Lattice constant a: theory against experiment

quartz-type BAsO4 (P3121)
- calculated, r2SCAN meta-GGA: 4.563 Å
- expt.: 4.562 Å (quartz type)
- expt.: 4.547 Å (diffraction)

Zn3In2S6 (P3m1)
- calculated, r2SCAN meta-GGA: 3.876 Å
- calculated, HSE06 hybrid DFT: 3.896 Å
- calculated, HSEsol: 3.853 Å
- calculated, DFT (PBEsol): 3.848 Å
- calculated, vdW-DF-cx: 3.856 Å
- calculated, SCAN: 3.864 Å
- calculated, rVV10: 3.92 Å
- calculated, PBE0: 3.893 Å
- expt.: 3.87 Å (diffraction)

Ag6SiSO8 (I41/amd)
- calculated, r2SCAN meta-GGA: 6.926 Å
- expt.: 7.06 Å (diffraction)

TbCuSb2 (P4/nmm)
- calculated, DFT (PBEsol): 4.281 Å
- expt.: 4.253 Å (diffraction)

DyVO4 (I41/a)
- calculated, DFT (PBEsol): 5.01 Å
- expt.: 5.041 Å (powder, X-ray diffraction)

ZrRuAs (P-62m)
- calculated, r2SCAN meta-GGA: 6.599 Å
- calculated, DFT (PBEsol): 6.558 Å
- expt.: 6.586 Å

YbNiSb (F-43m)
- calculated, DFT (PBEsol): 6.261 Å
- expt.: 6.238 Å (diffraction)

Ti3Si (P42/n)
- calculated, r2SCAN meta-GGA: 10.13 Å
- expt.: 10.206 Å (Ti3P type)